IrGe (Pnma); derived from r²SCAN and from the RPA on formation and cohesion (on r²SCAN's orbitals); absolute deviation of the functional's formation energy E<sub>f</sub> from the RPA value: 0.015 eV per atom
Ag<sub>2</sub>SnSeS<sub>2</sub> (Cmc2<sub>1</sub>); r²SCAN+rVV10; shear modulus: 11 GPa; modulus of elasticity: 30 GPa
CuMg<sub>3</sub>O<sub>4</sub> (I4/mmm); r2SCAN; volume: 9.2 Å³ per atom
chalcopyrite CuAlSe<sub>2</sub> (I-42d); HSE06; volume: 21.9 Å³ per atom [expt.: volume 21.54 Å³/atom (diffraction)]
Gd<sub>2</sub>TiO<sub>5</sub> (Pnma); r²SCAN+U; shear modulus: 67 GPa; modulus of elasticity: 173 GPa
Na<sub>3</sub>AlH<sub>6</sub> (111) surface (P2<sub>1</sub>/c); r2SCAN; specific surface energy: 0.46 J/m2
ZrNiGa (10-11) surface (P-62c), no spin; r2SCAN; specific surface energy: 2.00 J/m2
Ni<sub>7</sub>Pd<sub>3</sub> (310) surface (C2/m); r2SCAN; electron work function: 4.58 eV
AlAsO<sub>4</sub> (I-4); the RPA on formation and cohesion (on r²SCAN's orbitals) (remark: from grey As); random-phase-approximation (RPA) formation energy: -2.27 eV per atom [expt.: AlAsO4 (P3121): formation enthalpy -1431.1 kJ/mol (298.15 K)]
HfMoSi (101) surface (Pnma); r2SCAN; electron work function: 3.85 eV
gamma-FeO(OH) (Cmc21); r²SCAN+U+rVV10; incompressibility: 101 GPa [expt.: FeO(OH) (goethite, Pnma): bulk modulus 140.3 GPa (298 K, fitted with K' = 4.6, diamond anvil cell XRD)]
KEu<sub>2</sub>Cl<sub>7</sub> (P2<sub>1</sub>/c); HSE06; volume: 30.5 Å³ per atom
HfNiGa (P-62m); r2SCAN; crystal density: 11.20 g/cm³; energy relative to competing phases: -64 meV per atom; cohesive energy: 5.29 eV per atom; DOS at the Fermi level: 0.25 per eV per atom
CaAg<sub>2</sub>Ge<sub>2</sub> (I4/mmm), compare: mixture; RPBE against the same mixture relaxed again; RPBE formation energy with respect to the mixture of competing phases: -6 meV per atom
Ti<sub>2</sub>As (I4/mmm); r2SCAN; net magnetization: 0.00 Bohr magnetons per atom
MnRhBe2 (Fm-3m); r2SCAN; net magnetization: 0.83 Bohr magnetons per atom
Ni<sub>3</sub>Cu (001) surface (I4/mmm); r2SCAN; specific surface energy: 2.36 J/m2
MgAgAs-type TiPtGe; HSE06; calculated smallest valence-to-conduction band separation at the same k-point: 2.57 eV
Ba<sub>2</sub>ScCl<sub>7</sub> (P2<sub>1</sub>); r²SCAN+rVV10; incompressibility: 28 GPa
Ra4Ta4O11 (P4/mmm); r2SCAN; incompressibility: 166 GPa
AgCd2AlTe4 (I-42m); r2SCAN; volume: 32.9 Å³ per atom
Mg<sub>2</sub>AgIn<sub>8</sub> (112) surface (P4/mmm); r2SCAN; specific surface energy: 0.44 J/m2
FePd6Bi (Fm-3m), (110) surface; r2SCAN; specific surface energy: 1.43 J/m2
CsSbO<sub>2</sub> (010) surface (C2/c); r2SCAN; ionization potential (IP): 3.50 eV
VO (Pmmn); r²SCAN+U; net magnetization: 0.00 T; E(lowest non-FM order) − E(FM): -329 meV per magnetic atom
CaTi2SnO6 (Pmc21); HSE06; calculated electronic band gap: 2.53 eV
YAP (YAlO<sub>3</sub>); evGW0; calculated electronic band gap: 8.67 eV
Ca<sub>2</sub>Cu<sub>2</sub>O<sub>5</sub> (Pna2<sub>1</sub>); r²SCAN+U+rVV10; ΔH<sub>f</sub>: -1.87 eV per atom
ZrTi<sub>2</sub>Ni (041) surface (Cmcm), no spin; r2SCAN; electron work function: 3.56 eV
geikielite (MgTiO3) (R-3); an optimally tuned hybrid (PBE-based); calculated lowest direct band gap minus fundamental band gap from the optimally tuned hybrid: 0.02 eV; tuned short-range exact-exchange mixing parameter: 25.3 %; second central moment of the Wannier function used in the tuning procedure: 1.00 Å²
In<sub>2</sub>SbP (I-42d); r²SCAN, quasi-harmonic to first order; average linear CTE at 300 K (r2SCAN): 5.6 ppm/K; r2SCAN average linear TEC in the range 300–1000 K: 6.1 ppm/K; Grüneisen γ (300 K, r²SCAN): 0.70; r2SCAN thermal pressure coefficient at 300 K: 0.91 MPa/K
CdGaSbTe (Pmn2<sub>1</sub>); HSE06; calculated smallest valence-to-conduction band separation at the same k-point: 0.94 eV; crystal density: 5.61 g/cm³; energy relative to competing phases: 34 meV per atom